InCa<sub>2</sub>IO<sub>6</sub> (No. 146) was studied in SevenNet-0 (machine-learned potential), where its formation enthalpy equals -1.63 eV atom⁻¹.
Within HSE06, SnYN<sub>2</sub> (No. 166) is found to have a Θ<sub>D</sub> (elastic) of 434.1 K.
Within r²SCAN, Sc<sub>6</sub>Sb<sub>2</sub>PS<sub>3</sub> (No. 12) (remark: without LO-TO splitting) is found to have a maximum zone-center phonon frequency (no LO-TO splitting) of 314 1/cm.
Sn<sub>2</sub>La<sub>6</sub>ON (No. 225) was studied in HSE06, where its volume per atom equals 26.1 A^3/atom.
Within r²SCAN, Pb<sub>6</sub>Se<sub>3</sub>TeS<sub>2</sub> (No. 12) is found to have a calculated direct gap E<sub>g</sub>,dir of 0.524 eV.
Ge2AlTaO6 (Pmm2) was studied in PBEsol, where its formation enthalpy equals -2.12 eV atom⁻¹.
AlB2-type ZrB<sub>2</sub> (-0.8% strain applied along the [1-100] axis) was studied in SCAN+rVV10, where its volume per atom equals 10.2 A^3/atom. In the lab, unstrained ZrB2 (P6/mmm) shows a volume of 10.18 Å³/atom (diffraction).
BaCaS2 (R-3m) (+0.8% biaxial strain in the (0001) plane) was studied in PBEsol, where its calculated energy band gap equals 1.92 eV.
Within PBEsol, AcNaSeTe (No. 160) is found to have a static relative permittivity of 14.3.
Within MGGAC, K3WO3F3 (R3) is found to have a calculated direct gap E<sub>g</sub>,dir of 5.215 eV. As measured, K3WO3F3 (monoclinic, Cm) has a band gap of 4.3 eV (298 K).
Within BEEF-vdW, Ta3TiV2Cu2 (Pmm2) is found to have a magnetic moment per atom of 0.13 Bohr magnetons per atom.
CuAsN<sub>2</sub> (No. 122) was studied in PBEsol, where its bulk elastic modulus equals 168 GPa.